DFT results

[r2SCANh] chalcopyrite GaCuTe2: a = 6.035 Å, lattice parameter c = 11.967 Å [measured: a = 6.013, c = 11.93 Å (chalcopyrite, 298 K)]
[vdW-DF3-opt2] cubic perovskite IrBaO3: site-resolved spin magnetic moment of Ir = 0.00 μB
[revTPSS] Ti5Ge3 (space group P63/mcm): magnetization M = 0.0 μB per atom
[DFT-r2SCAN] L12 Ni3Si: energy of cohesion = 5.08 eV atom⁻¹
[revPBE+D3] Mn2SrAs2 (space group P-3m1) (remark: in its own antiferromagnetic order): magnetization M = 0.0 μB per atom
[DD-r2SCANH with spin-orbit coupling] BaPd(IO3)4 (space group P1), on the r2SCAN structure: computed minimum vertical gap between the valence and conduction bands = 4.95 eV [measured: band gap = 1.97 eV (UV-vis diffuse reflectance)]
[DFT (LDA)] Mn2Al3Si3O11(OH)3 (space group P21/m): elastic stiffness c33 = 301 GPa, elastic stiffness c44 = 66.8 GPa, elastic stiffness c66 = 91.6 GPa
[DFT-r2SCAN] MgO (space group Fm-3m): highest zone-center phonon frequency with LO-TO splitting = 719 cm-1, LO phonon frequency at Γ = 719 cm-1 [measured: zone-centre LO phonon = 743 cm⁻¹]
[r2SCANh] Ta4AlC3 (space group P63/mmc): ΔEf = -0.6 eV atom⁻¹
[PET-OMATPES (a learned potential that was trained on r2SCAN), at its own relaxed structure and not DFT's] fluorite-type SrCl2 (space group Fm-3m): volume = 29 Å3/atom [measured: volume = 28.30 Å³/atom (diffraction)]
[r2SCAN0] ThOTe (space group P4/nmm) (remark: it relaxed far from the starting structure): computed minimum vertical gap between the valence and conduction bands = 2.33 eV [measured: optical gap = 1.45 eV (at an unstated temperature, by optical absorption, on a single crystal)]
[DFT-r2SCAN] CdBiO2Cl (space group P2_1/m): volume = 19 Å3/atom [measured: volume = 18.65 Å³/atom (293 K, diffraction)]
[AM05] CoSb3 (space group Im-3): K0 = 96 GPa [measured: bulk modulus = 84 GPa (skutterudite)]
[B3LYP] kagome Sn2Fe3: volume = 18 Å3/atom
[HSE06+D3] CuNd2BaO5 (space group P4/mbm) (remark: of the electrons alone, at long wavelengths): optical refractive index = 2.11, Δn = 0.0221
[HSEsol] C15 Co2Nb (remark: in its own antiferromagnetic order): magnetization M = 0.0 μB per atom
[AM05] hexagonal Pd2Ge: magnetization M = 0.0 μB per atom
[r2SCAN+rVV10 with independent particles and HSE06's gap, at 589 nm] rock-salt KCl (space group Fm-3m), on the r2SCAN+rVV10 structure: optical refractive index = 1.56, Δn = 0.000 [measured: refractive index = 1.4904 (at 589 nm)]
[DFT-HSE06] Zn2MoO4(TeO3) (space group P21): ΔEf = -1.6 eV atom⁻¹
[DFT (LDA)] alpha-VNaO3: computed minimum vertical gap between the valence and conduction bands = 3.25 eV [measured: band gap = 3.1 eV (powder, 295 K, diffuse reflectance)]
[vdW-DF2] MnPSe3 (space group R-3): volume = 26 Å3/atom
[DFT-r2SCAN] L12 FePt3 (space group Pm-3m): volume = 15 Å3/atom [measured: volume = 14.42 Å³/atom (diffraction)]
[DFT-PBE] cattierite (CoS2): elastic stiffness c33 = 216 GPa, elastic stiffness c44 = 73.0 GPa, elastic stiffness c66 = 73.0 GPa
[r2SCAN+D4] rhombohedral Bi2Te3 (space group R-3m) (remark: without LO-TO splitting): highest Γ-point phonon frequency = 145 cm-1 [measured: highest zone-centre phonon = 133 cm⁻¹ (rhombohedral, 300 K, Raman)]
[DFT-PBEsol] H4B2O4 (space group P2_1/c): volume = 10 Å3/atom [measured: volume = 8.98 Å³/atom (273 K, diffraction)]
[RPBE] rhombohedral FeCuO2: highest zone-center phonon frequency with LO-TO splitting = 602 cm-1
[DFT (LDA)] rock-salt CaO (space group Fm-3m) (remark: of the electrons alone, at long wavelengths): optical refractive index = 1.97, Δn = 0.000 [measured: refractive index = 1.837 (lime, cubic, at 589 nm)]
[MS2] SnNb2C MAX phase (space group P6_3/mmc): volume = 16 Å3/atom
[HSE06+D3] CaC2-type GdC2: a = 3.673 Å, lattice parameter c = 6.204 Å [measured: a = 3.718, c = 6.275 Å (diffraction)]
[DFT (LDA)] InSb-I: shear modulus (isotropic average) = 22.3 GPa, isotropic modulus of elasticity E = 57.7 GPa, Poisson coefficient ν in the isotropic approximation = 0.293, elastic stiffness c11 = 66.0 GPa, elastic stiffness c12 = 36.7 GPa, elastic stiffness c13 = 36.7 GPa [measured: shear modulus = 23 GPa (isotropic average), Young's modulus = 61.9 GPa (zincblende, isotropic polycrystal average), Poisson's ratio = 0.298 (isotropic average of measured elastic constants), C11 = 67.2 GPa (single crystal, 298 K, adiabatic), C12 = 36.7 GPa (single crystal, 298 K, adiabatic)]
[HSE06, corrected for spin-orbit coupling] KSbSe2 (space group P-1): ΔEf = -0.8 eV atom⁻¹
[DFT-r2SCAN] EuB6 (space group Pm-3m): shear modulus (isotropic average) = 116 GPa, isotropic modulus of elasticity E = 280 GPa, Poisson coefficient ν in the isotropic approximation = 0.204, elastic stiffness c11 = 454 GPa, elastic stiffness c12 = 9.4 GPa, elastic stiffness c13 = 9.4 GPa [measured: C11 = 415 GPa (single crystal, 200 K, ultrasonic), C12 = 42 GPa (single crystal, 200 K, ultrasonic)]